According to GGA-PBEsol, Ni [P6/mmm] has a density of states within about 0.2 eV of the Fermi level of 1.982 states/eV per atom, a mean Fermi velocity of 1.603 10⁵ m/s, a spin polarisation near the Fermi level of -80.97 %, a largest spin moment on one atom of 0.686 μB and an energy relative to the fcc structure of 135.8 meV/atom. Measurements on Ni (Fm-3m) find an ordered moment of 0.62 μB (for Ni, neutron scattering).
According to HSE06@PBE, wurtzite cadmium selenide (+0.8% (0001) biaxial strain) has a computed smallest direct gap of 1.441 eV. In the lab, unstrained CdSe (P63mc) shows a band gap of 1.74 eV (300 K).
According to MACE-MPA-0 (machine-learned potential), ZrCrS$_2$ [Pmm2] (remark: not the ground state) has a formation energy of -0.95 eV/atom.
At the MACE-MPA-0 (machine-learned potential) level, Al$_2$NP [P$\bar{4}$m2] shows an elastic constant C44 of 79.85 GPa.
According to GGA-PBEsol, CaFeCoBi$_2$ [I$\bar{4}$m2] has a net magnetic moment of 0.90 μB/atom.
According to revTPSS, ordered Ge$_{0.8}$Sn$_{0.2}$ [I$\bar{4}$m2] (remark: doubtful) has a density of states within about 0.2 eV of the Fermi level of 0.046 states/eV per atom.
At the PET-OMat-S (machine-learned potential) level, a free-standing 2D crystal of HfSnS$_2$Se$_2$ (+1.5% in-plane biaxial strain) shows an energy relative to the unstrained cell of 4.033 meV/atom and a mean in-plane stress, positive in tension of 1.008 N/m.
According to GGA-PBEsol, Si3GeN4SeO [P1] (remark: doubtful) has a hole mass (harmonic mean over directions) of 1.548 m_e.
According to GGA-PBEsol, ordered Cd$_{0.5}$Hg$_{0.5}$Te [P3m1] (uniaxial strain ∥ [11$\bar{2}$0]: +1%) has an energy relative to the unstrained cell of 0.357 meV/atom and a uniaxial stress, positive in tension of 0.354 GPa.
According to PBE+D3(BJ), PbZnSeTe [R3m] has a formation energy of -0.37 eV/atom.
At the MACE-MPA-0 (machine-learned potential) level, ordered NiSi$_{0.25}$Ge$_{0.75}$ [I4mm] (remark: without LO-TO splitting) shows a highest zone-center phonon frequency of 336 cm-1.
According to GGA-PBE, SiO$_2$ (silica) [P6$_2$22] (+1.2% (10$\bar{1}$0) biaxial strain) has a computed band gap of 5.43 eV. As measured, unstrained SiO2 (amorphous) has a band gap of 8.9 eV (approximate).
According to GGA-PBEsol, beta′-NbRu (uniaxial strain ∥ [110]: +0.5%) has a computed band gap of 0.00 eV.
At the GGA-PBE level, CuIn [P4/mmm] (initial symmetry P4/mmm) shows a formation energy of 0.15 eV/atom.
According to GGA-PBEsol, Ba$_2$LaCu$_3$O$_7$ (La-123) [Pmmm] has a density of 6.726 g/cm³, a mean distance to the nearest neighbour of 2.100 Å, a lattice constant a of 3.869 Å, a lattice constant b of 3.916 Å, a lattice constant c of 11.67 Å and a mean distance from the La site to its 8 nearest neighbours of 2.493 Å. As measured, Ba2LaCu3O7 (Pmmm) has a = 3.923, c = 11.782 Å (La-123 structure, X-ray diffraction, on the paper's own axes).
According to PET-OMat-S (machine-learned potential), CuFeMnO$_4$ [Imma] (remark: doubtful: it relaxed to a cell whose proportions differ from the given one's by over 8%) has a volume of 10.9 Å³/atom.
According to AM05, ScTe [P63/mmc] (+3% uniaxial strain along [0001]) (remark: doubtful: the average over energy may be far from the value at the Fermi level itself, and can even change the other way) has a density of states within about 0.2 eV of the Fermi level of 0.592 states/eV per atom.
According to GGA-PBEsol, Ge$_2$SiN$_4$ [Cc] (+1.5% biaxial strain parallel to (001), zero out-of-plane strain) (remark: doubtful) has an energy relative to the unstrained cell of 7.590 meV/atom.
At the r²SCAN level, Fe$_3$Ag [Pm$\bar{3}$m] shows a formation energy of 0.33 eV/atom.
According to r²SCAN, ordered ScTa$_{0.5}$Nb$_{0.5}$O$_4$ [C2] has a density of 5.775 g/cm³, a mean distance to the nearest neighbour of 1.948 Å, a lattice constant a of 9.610 Å, a lattice constant b of 11.44 Å, a lattice constant c of 6.979 Å and a β of the conventional cell of 132.5 °.
According to PBE+U, Cu3V2FeO6 [C2/m] has a net magnetic moment of 0.00 μB/atom.
At the DFT-LDA level, Sr$_2$N (strontium subnitride) [R$\bar{3}$m] shows a density of states within about 0.2 eV of the Fermi level of 0.327 states/eV per atom and a mean Fermi velocity of 4.608 10⁵ m/s.
At the GW (G0W0 from PBE) level, CuAu-ordered GaAlN2 [P-4m2] (-2% biaxial strain in the (001) plane) shows a computed smallest direct gap of 4.211 eV.
According to DFT-LDA, InSb (indium antimonide) [P4/nmm] has a computed band gap of 0.00 eV. When InSb (zinc blende, F-43m) is measured, the band gap is 0.23 eV (literature experimental data extrapolated to 0 K).